{"formula": "In₂Ga₂NAs₃", "sg": "Pm, no. 6", "case": "+1% biaxial strain parallel to (100)", "xc": "PBE", "volume [Å³ per atom]": 23.2}
{"formula": "FeB-type TiSi", "xc": "LDA (VWN)", "density of states within about 0.2 eV of the Fermi level [states/eV per atom]": 0.318}
{"formula": "Ca₃Mn₂O₇", "sg": "Cmc2₁, no. 36", "xc": "r2SCAN", "longest distance from Mn to its first shell of neighbours [Å]": 1.922}
{"formula": "Cu3AsP2Cl2", "sg": "Fmm2", "case": "at 3 GPa", "xc": "rSCAN", "density of states within about 0.2 eV of the Fermi level [states/eV per atom]": 0.345}
{"formula": "InGaZnO₄", "sg": "R3m, no. 160", "case": "-2.4% biaxial strain parallel to (0001)", "xc": "PBEsol", "strain normal to the (0001) plane [%]": 2.288}
{"formula": "SrSe", "sg": "Fm3̄m, no. 225", "xc": "GW (G0W0 from PBE)", "computed smallest direct gap [eV]": 4.024, "measured": "smallest direct gap 4.47 eV (NaCl structure, 2 K, at X)"}
{"formula": "A7 Sb", "case": "at a pressure of 2 GPa", "xc": "PBE", "remark": "doubtful", "density of states within about 0.2 eV of the Fermi level [states/eV per atom]": 0.097}
{"formula": "BiTeI", "case": "atomically thin sheet, biaxial strain ε∥ = +2%", "xc": "BLYP", "energy relative to the unstrained cell [meV/atom]": 4.905, "mean in-plane stress, positive in tension [N/m]": 0.577}
{"formula": "InScZnO4", "sg": "R3m", "xc": "LDA", "remark": "without LO-TO splitting", "highest zone-center phonon [cm⁻¹]": 643}
{"formula": "FeCoCu", "sg": "P3m1", "xc": "PBE", "computed band gap [eV]": 0.00}
{"formula": "MoP", "sg": "P-6m2", "xc": "SCAN", "density of states within about 0.2 eV of the Fermi level [states/eV per atom]": 0.359, "mean Fermi velocity [10⁵ m/s]": 6.590}
{"formula": "KInZr₂O₆", "sg": "P4/mmm, no. 123", "case": "at a pressure of 5 GPa", "xc": "PBEsol", "remark": "doubtful: the gap is so narrow that the bands may be crossed or inverted", "computed smallest direct gap [eV]": 0.384}
{"formula": "MgCrO4", "sg": "Cmcm", "xc": "PBEsol", "formation energy [eV per atom]": -2.21, "measured": "MgCrO4 (phase not stated): formation enthalpy -318.3 kcal/mol"}
{"formula": "Pb₂ZrSnO₆", "sg": "I4mm, no. 107", "xc": "PBE", "lattice constant a [Å]": 5.888, "lattice constant c [Å]": 8.403, "density [g/cm³]": 8.211, "mean distance to the nearest neighbour [Å]": 2.163, "shortest distance from Pb to its first shell of neighbours [Å]": 2.607, "longest distance from Pb to its first shell of neighbours [Å]": 2.607}
{"formula": "Al₄Se₃S", "sg": "P3m1, no. 156", "xc": "r2SCAN", "electron effective mass [electron masses]": 0.79}
{"formula": "HfV₂W₃", "sg": "Cmmm, no. 65", "xc": "PBE", "computed band gap [eV]": 0.00}
{"formula": "MoIn₂B₂", "sg": "Imm2, no. 44", "xc": "PBEsol", "density [g/cm³]": 7.554, "mean distance to the nearest neighbour [Å]": 2.107, "lattice constant a [Å]": 3.263, "lattice constant b [Å]": 8.549, "lattice constant c [Å]": 5.473, "mean distance from the In site to its 7 nearest neighbours [Å]": 2.766}
{"formula": "NbWO4", "sg": "Cmmm", "case": "+2.25% uniaxial strain along [001]", "xc": "PBE", "density of states within about 0.2 eV of the Fermi level [states/eV per atom]": 0.520, "energy relative to the unstrained cell [meV/atom]": 5.158, "uniaxial stress, positive in tension [GPa]": 6.395}
{"formula": "cubic perovskite PbSnO3", "sg": "Pm-3m", "xc": "PBE0", "computed smallest direct gap [eV]": 4.855, "measured": "PbSnO3 (Fd-3m): band gap 2.8 eV (powder, UV-vis diffuse reflectance)"}
{"formula": "MgCdZn₂S₄", "sg": "Amm2, no. 38", "xc": "PBEsol", "hole mass (harmonic mean over directions) [m_e]": 0.409, "shear modulus (Hill average) [GPa]": 24.03, "Young's modulus (Hill average) [GPa]": 64.54, "Poisson's ratio (Hill average)": 0.343, "longitudinal speed of sound in a polycrystal [km/s]": 5.109}
{"formula": "YAlN2", "sg": "P4/mmm", "xc": "PET-MAD-S 1.6 (machine-learned potential)", "shear modulus (Hill average) [GPa]": 139.4, "Young's modulus (Hill average) [GPa]": 330.4, "elastic constant C11 [GPa]": 367.7, "elastic constant C12 [GPa]": 66.67, "elastic constant C13 [GPa]": 87.52, "elastic constant C33 [GPa]": 356.1}
{"formula": "B2NAs", "sg": "C2/m", "case": "-1% biaxial strain in the (001) plane", "xc": "vdW-DF-C09", "density of states within about 0.2 eV of the Fermi level [states/eV per atom]": 0.136}
{"formula": "wurtzite InP", "sg": "P6₃mc, no. 186", "xc": "PBE0", "computed band gap [eV]": 1.78, "measured": "InP (P63mc): band gap 1.42 eV (nanostructure, 300 K, photoluminescence)"}
{"formula": "Mg₂Zn₂TeSe₃", "sg": "Fmm2, no. 42", "case": "under biaxial strain of +1.5% in the (001) plane, other dimensions fixed", "xc": "PBE+D3(BJ)", "computed band gap [eV]": 1.60}